Simulation summary

r2SCAN+rVV10 gives CuBr-IV [P4/nmm] a volume per atom of 21 Å^3/atom. In the lab, CuBr (F-43m) shows a volume of 23.09 Å³/atom (diffraction).
PET-OMat-S (machine-learned potential) predicts that SnSi3Ge4 [P3m1] (under biaxial strain of +1% in the (11-20) plane) has a volume per atom of 24 Å^3/atom.
PET-OMat-S (machine-learned potential) predicts that Sb3N5 [Imm2] (remark: doubtful: it relaxed to a cell whose proportions differ from the given one's by over 8%) has a volume per atom of 14 Å^3/atom.
PBE gives Ba2PCl [R-3m] (+4.5% uniaxial strain along [1-100]) a volume per atom of 38 Å^3/atom. Experimentally, unstrained Ba2PCl (R-3m) has a volume of 35.15 Å³/atom (diffraction).
r²SCAN predicts that Al2NP [P-3m1] has a volume per atom of 12 Å^3/atom.
PBEsol gives Mg2SSe [P3m1] (at 2 GPa) a volume per atom of 24 Å^3/atom.
PBEsol gives NaVS2 [C2/m] (+3% biaxial strain in the (001) plane) a volume per atom of 18 Å^3/atom. When unstrained NaVS2 (R3m) is measured, the volume is 16.98 Å³/atom (diffraction).
MACE-MPA-0 (machine-learned potential) gives RhCoAl2 [P4/mmm] a volume per atom of 13 Å^3/atom.
MACE-MPA-0 (machine-learned potential) gives Bi2RuFeO6 [R3] (-0.5% biaxial strain in the (0001) plane) a volume per atom of 13 Å^3/atom.
MACE-MPA-0 (machine-learned potential) predicts that TaNb2N3 [P-3m1] (at 10 GPa) (remark: doubtful: it relaxed to a cell whose proportions differ from the given one's by over 8%) has a volume per atom of 11 Å^3/atom.
EAM (force field) predicts that FePt4Co3 [P-4m2] (under biaxial strain of -0.75% in the (001) plane) has a volume per atom of 13 Å^3/atom.
RPBE gives Pb2SSe [R-3m] a volume per atom of 30 Å^3/atom.
LDA gives silver aluminum telluride [I-42d] (uniaxially strained by +3% along [100]) a volume per atom of 29 Å^3/atom. Experimentally, unstrained AgAlTe2 (I-42d) has a volume of 29.31 Å³/atom (diffraction).
optB88-vdW gives Ba3SnI8 [P3m1] a volume per atom of 48 Å^3/atom.
r²SCAN gives Y3CF5 [P-62m] (at 4 GPa) a volume per atom of 14 Å^3/atom.
rev-vdW-DF2 predicts that ScGe2SbTe5 [P3m1] has a volume per atom of 29 Å^3/atom.